Task: estimate the DFT-r2SCAN result for Y<sub>2</sub>NiMg in #123 (fixed Y<sub>2</sub>NiZn cell) (remark: doubtful).
Answer: ρ<sub>ph</sub>(300 K) along c 38.75 micro-ohm cm

Task: estimate the DFT-r2SCAN result for BaO<sub>2</sub> in #71.
Answer: V/N 18.3 Å³ per atom
When BaO2 (I4/mmm) is measured, the volume is 16.52 Å³/atom (diffraction).

Q: What does TM give for La<sub>3</sub>Y<sub>3</sub>Zn<sub>3</sub>AlSn<sub>2</sub> in #44?
A: The density of states within about 0.4 eV of the Fermi energy is 0.639 states/eV per atom.

Task: estimate the r²SCAN+SOC result for HfZrCN in #160.
Answer: density of states within about 0.2 eV of the Fermi energy 0.234 states/eV per atom and Fermi-surface average of v<sub>F</sub> 8.769 10⁵ m/s

Q: What does PBEsol+DMFT give for L12 CrPd3 in Pm-3m (remark: not the ground state)?
A: The largest paramagnetic-state d-shell local moment at long times is 4.283 μ_B and the largest instantaneous d-shell magnetic moment is 4.379 μ_B.

Task: estimate the DFT-PBEsol result for Zr<sub>3</sub>Co<sub>4</sub>Zn in #166.
Answer: E<sub>f</sub> -0.30 eV per atom

Q: What does DFT-PBEsol give for ZrHfN2 in Pmmn (on the lattice of ZrTiN2)?
A: The density of states within about 0.2 eV of the Fermi energy is 0.279 states/eV per atom.

Task: estimate the HSE03 result for RbVBr<sub>3</sub> in #194 (remark: not the ground state).
Answer: net magnetization 0.60 Bohr magnetons per atom

Task: estimate the DFT-PBEsol result for Li<sub>2</sub>ZrO<sub>3</sub> in #15 (remark: without LO-TO splitting).
Answer: highest Γ-point phonon frequency 676 cm^-1

Q: What does TASK give for Cd<sub>6</sub>HgS<sub>6</sub>Se in #160?
A: The calculated E<sub>g</sub> is 1.48 eV.

Task: estimate the DFT-PBEsol result for Sr<sub>2</sub>CaS<sub>3</sub> in #164.
Answer: E<sub>f</sub> -2.21 eV per atom

Q: What does RPA@r²SCAN give for CoAl in #123?
A: The E<sub>f</sub> is -0.51 eV per atom.
In the lab, CoAl (ξ) shows a formation enthalpy of -110 kJ/mol.